Volume: calculated and measured

ice VIII (H2O) (I41/amd): calculated: DFT (LDA) 5.261 Å³/atom; r2SCAN0 6.32 Å³/atom; DFT-r2SCAN 6.32 Å³/atom | measured: 6.20 Å³/atom (diffraction)
orthorhombic Sr2Ge: calculated: DFT-PBE 34.21 Å³/atom; DFT-r2SCAN 33.68 Å³/atom; DFT-PBEsol 32.54 Å³/atom | measured: 33.67 Å³/atom (diffraction)
C5H5Cs (Pnma): calculated: r2SCAN+rVV10 12.18 Å³/atom | measured: 13.10 Å³/atom (298 K, diffraction)
C3H9N9O2 (P21): calculated: r2SCAN+rVV10 8.57 Å³/atom | measured: 8.99 Å³/atom (200 K, diffraction)
C5H4IN2O2Rh (P21/c): calculated: r2SCAN+rVV10 14.35 Å³/atom | measured: 15.09 Å³/atom (180 K, diffraction)
C10H11BrO2 (P21): calculated: r2SCAN+rVV10 9.41 Å³/atom | measured: 9.82 Å³/atom (100 K, diffraction); 10.04 Å³/atom (100 K, diffraction)
CeNi3 (P63/mmc): calculated: DFT-r2SCAN 14.15 Å³/atom | measured: 14.67 Å³/atom (diffraction)
EuB2S4 (P21/c): calculated: DFT-r2SCAN 18.56 Å³/atom; PBE+U 19.08 Å³/atom | measured: 18.42 Å³/atom (diffraction)
Sr(NH2)2 (I41/amd): calculated: DFT-r2SCAN 11.77 Å³/atom; DFT-PBEsol 11.47 Å³/atom; DFT-HSE06 11.91 Å³/atom | measured: 11.58 Å³/atom (diffraction)
NaSr2CrF8 (P21/c): calculated: r2SCAN+U 13.82 Å³/atom | measured: 13.91 Å³/atom (diffraction)
C2H10F10N2Np2 (C2/c): calculated: r2SCAN+rVV10 9.27 Å³/atom | measured: 9.48 Å³/atom (193 K, diffraction)
TmAu2 (I4/mmm): calculated: DFT-HSE06 20.09 Å³/atom; DFT-r2SCAN 20 Å³/atom; DFT-PBE 20.53 Å³/atom | measured: 19.69 Å³/atom (diffraction)